When HfZrO4 (P-4m2) (+1.2% biaxial strain in the (001) plane) is calculated with BLYP, the volume per atom is 12.1 Å3/atom.
When BaSrZrNbO6 (P4mm) is calculated with PBE, the volume per atom is 14.3 Å3/atom.
When wurtzite GaAs is calculated with PBE, the volume per atom is 24.0 Å3/atom. Measurements on GaAs (F-43m) find a volume of 22.59 Å³/atom (diffraction).
We ran PBE on BiAlO$_3$ (R3m, no. 160) (under uniaxial strain of -0.75% in the [11$\bar{2}$0] direction) and found that its volume per atom is 11.5 Å3/atom.
We ran PBE on In$_2$GaAlSe$_6$ (R3, no. 146) and found that its volume per atom is 24.1 Å3/atom.
We ran PET-OMat-S (machine-learned potential) on B2 TiZn (Pm$\bar{3}$m, no. 221) and found that its volume per atom is 15.6 Å3/atom.
We ran MACE-MPA-0 (machine-learned potential) on ZrTi5 (P-6m2) (at 10 GPa) and found that its volume per atom is 17.0 Å3/atom.
We ran PBEsol on Ir$_2$TlPb$_2$ (P$\bar{3}$m1, no. 164) and found that its volume per atom is 21.4 Å3/atom.
When B$_2$NP (P3m1, no. 156) (under uniaxial strain of -0.5% in the [1$\bar{1}$00] direction) is calculated with LDA, the volume per atom is 8.5 Å3/atom.
When Re$_2$SeTe$_3$ (P3m1, no. 156) is calculated with rev-vdW-DF2, the volume per atom is 24.4 Å3/atom.
When Mn3FeSi4 (R3) (-1% uniaxial strain along [0001]) is calculated with MACE-MPA-0 (machine-learned potential), the volume per atom is 11.5 Å3/atom.
When NaNb$_4$O$_5$F (P4/mmm, no. 123) ((001) in-plane biaxial strain of -2%) is calculated with PET-OMAD-S (machine-learned potential), the volume per atom is 12.5 Å3/atom.
We ran PBE on WPt$_3$ (I4/mmm, no. 139) ((001) in-plane biaxial strain of -2.25%) and found that its volume per atom is 15.2 Å3/atom.
We ran PBE on Sr2ZrTiO6 (P4/mcc) and found that its volume per atom is 13.2 Å3/atom.
We ran PBEsol on RuNiSi$_4$ (R$\bar{3}$m, no. 166) (under 4.5 GPa pressure) and found that its volume per atom is 13.6 Å3/atom.
We ran r2SCAN on Zn5Se2Te3 (C2/m) and found that its volume per atom is 21.9 Å3/atom.